First-principles data

At the PET-OMAD-S (machine-learned potential) level, Mg1 Rh1 Zn1 (No. 38) (+2% biaxial strain in the (100) plane) shows a lowest optical phonon at the zone centre (negative if imaginary) of 78.16 cm⁻¹.

According to PBEsol+SOC, Be2 Cd1 Hg1 Te4 (No. 82) (remark: without LO-TO splitting) has a highest zone-center phonon frequency of 463 cm-1.

According to r²SCAN, Ca2HgNSb (P4/mmm) has a formation energy of -0.7 eV/atom.

At the MVS level, Al2 B1 N2 P1 (No. 44) shows a hole mass (harmonic mean over directions) of 0.424 m_e.

At the r²SCAN level, W (tungsten) (No. 223) (remark: without LO-TO splitting) shows a highest zone-center phonon frequency of 251 cm-1.

At the r²SCAN level, Ir1 Na1 Se2 (No. 164) shows a formation energy of -0.8 eV/atom.

At the r²SCAN level, GaBAs2 (P-4m2) shows a theoretical smallest direct gap of 0.959 eV.

According to PBEsol+DMFT, NiTe (nickel(II) telluride) (No. 166) has a largest lasting moment of a d shell in the paramagnet of 0.070 μB, a largest instantaneous moment of a d shell of 1.008 μB and a mass enhancement of the quasiparticles of 1.322.

At the PBEsol level, CaPdCoP2 (F222) shows a net magnetic moment of 0.2 μB/atom.

At the LDA level, MgY2Sc (P4/mmm) shows a density of states within about 0.2 eV of the Fermi level of 1.665 states/eV per atom and a mean Fermi velocity of 1.700 10⁵ m/s.

At the LDA level, Mg4 O1 Sb2 (No. 139) (on the lattice of Mg4Bi2O) (remark: without LO-TO splitting) shows a highest zone-center phonon frequency of 348 cm-1.

At the SCAN+rVV10 level, Cd2 Hg1 Mg2 Se1 Te4 (No. 8) (-1% biaxial strain in the (010) plane) shows a theoretical band gap of 1.1 eV.

According to r²SCAN, Al1 B2 Ga1 N4 (No. 160) (-1% biaxial strain in the (0001) plane) has a lattice constant a of 2.839 Å, a lattice constant c of 28.39 Å, a density of 4.385 g/cm³, a mean distance to the nearest neighbour of 1.659 Å, a shortest distance from B to its first shell of neighbours of 1.513 Å and a longest distance from B to its first shell of neighbours of 1.525 Å.

According to MS-PBEl, Ga1 Ti1 (No. 62) (remark: doubtful: it includes the strain energy of another functional's geometry) has an energy relative to the P4/mmm structure of 62.80 meV/atom.

At the r²SCAN level, Al2 N1 P1 (No. 156) (at 7.5 GPa) shows a lowest optical phonon at the zone centre (negative if imaginary) of 156.6 cm⁻¹.

Measurements on unstrained MgSiAs2 (I-42d) find a = 5.908, c = 10.6 Å. According to r²SCAN, chalcopyrite magnesium silicon arsenide (-2% biaxial strain in the (110) plane) has a lattice constant a of 5.905 Å, a lattice constant c of 10.48 Å, a density of 3.676 g/cm³, a mean distance to the nearest neighbour of 2.401 Å, a shortest distance from As to its first shell of neighbours of 2.339 Å and a longest distance from As to its first shell of neighbours of 2.611 Å.

According to r²SCAN, As1 Ca1 Mg1 P1 Sr1 (No. 36) has a volume of 26 Å³/atom.

At the r2SCAN+D3(BJ)+SOC level, Ag1 Mg1 Sn2 Sr1 (No. 119) (-3% uniaxial strain along [001]) shows a density of states within about 0.2 eV of the Fermi level of 0.213 states/eV per atom and a uniaxial stress, positive in tension of -2.476 GPa.

According to r²SCAN, Ba3 S2 Se1 (No. 164) has a formation energy of -2.4 eV/atom.

At the PBEsol level, RuCu3 (P-6m2) (remark: without LO-TO splitting) shows a highest zone-center phonon frequency of 257 cm-1.

At the HSE06 level, Nb1 Pt2 (No. 71) (-1.6% biaxial strain in the (001) plane) (remark: without LO-TO splitting) shows a highest zone-center phonon frequency of 214 cm-1.

According to PBEsol, VMnAl2 (F-43m) (-1% uniaxial strain along [110]) (remark: without LO-TO splitting) has a highest zone-center phonon frequency of 427 cm-1.

At the r²SCAN level, Al2 C2 Sr1 (No. 164) (+1.6% biaxial strain in the (0001) plane) shows a lattice constant a of 3.575 Å, a lattice constant c of 6.550 Å, a density of 3.793 g/cm³, a mean distance to the nearest neighbour of 2.266 Å, a shortest distance from Al to its first shell of neighbours of 2.118 Å and a longest distance from Al to its first shell of neighbours of 2.122 Å.

According to PBEsol, Ag1 Hg2 In1 Se4 (No. 121) (-3% biaxial strain in the (001) plane) has a lowest optical phonon at the zone centre (negative if imaginary) of 21.10 cm⁻¹.